Simulation summary

compound, space group, case, experiment, theory, volume [Å³/atom]
NiPt, "R-3m, No. 166", -, -, DFT-PBE, 13.6
BST50 (BaSrTi2O6), "P4mm, No. 99", -, -, r2SCAN+rVV10, 12.3
Nb, Im-3m, -, volume = 18.56 Å³/atom (diffraction), PET-MAD-S 1.6 (machine-learned potential), 18.2
SnGeSe4, "P-3m1, No. 164", -, -, PBE+D3(BJ), 23.7
Bi2Sb2S3Se3, "R3m, No. 160", -, -, optB88-vdW, 27.6
PbGeSi2O8, P3, -, -, DFT-r2SCAN, 18.2
W3MoGe3Si5, P4mm, -1.2% biaxial strain in the (001) plane, -, DFT-PBEsol, 13.7
Ru2Cu5Al5, R3, +1% biaxial strain in the (0001) plane, -, PET-OMat-S (machine-learned potential), 13.7
TaNbO5, "P21/m, No. 11", (001) plane strained biaxially by +2.4%, -, SevenNet-l3i5 (machine-learned potential), 14.7
Cd5HgSe3Te3, "Cm, No. 8", -, -, Stillinger-Weber (force field), 30.8
Ga2TeSe, "P-6m2, No. 187", -2.4% uniaxial strain parallel to [11-20], -, PBE+D3(BJ), 26.9
HfO2, Pbcn, -, HfO2 (P21/c): volume = 11.53 Å³/atom (diffraction), DFT-PBE, 12.5